GdO3Sc [Pnma] by r2SCANh → formation energy -3.83 eV/atom
CdCsSe3Y [Cmcm] by vdW-DF2 → formation energy -1.42 eV/atom
hexagonal Si2V by BEEF-vdW → formation energy -0.47 eV/atom [lab value: formation enthalpy -125.6 kJ/mol (hexagonal)]
paraelectric ISSb by DFT (PBEsol) → formation energy -0.33 eV/atom [lab value: ISSb (phase not stated): formation enthalpy -25.4 kcal/mol (vapour pressure measurement)]
tetragonal MoO4Sr by SCAN → formation energy -2.78 eV/atom [lab value: formation enthalpy -1559 kJ/mol (tetragonal)]
EuF3 [Pnma] by revPBE (remark: it relaxed far from the starting structure) → formation energy -3.45 eV/atom [lab value: formation enthalpy -1584 kJ/mol]
antifluorite Mg2Si by revPBE+D3 → formation energy -0.16 eV/atom [lab value: formation enthalpy -67 kJ/mol]
Mn2ZnAs2 [P-3m1] by r2SCAN+D4 → formation energy -0.32 eV/atom
delafossite CuInO2 [R-3m] by r2SCAN meta-GGA → formation energy -1.33 eV/atom
Mo2S3 [P21/m] by BLYP → formation energy -0.65 eV/atom [lab value: formation enthalpy -407.1 kJ/mol (298.15 K, from regression of equilibrium data, high-temperature equilibrium data)]
cubic BaF2 [Fm-3m] by DFT (PBEsol) → formation energy -3.91 eV/atom [lab value: formation enthalpy -1207.1 kJ/mol, or -4.1703 eV/atom (298 K)]
matlockite-type ClFSr by BLYP → formation energy -3.36 eV/atom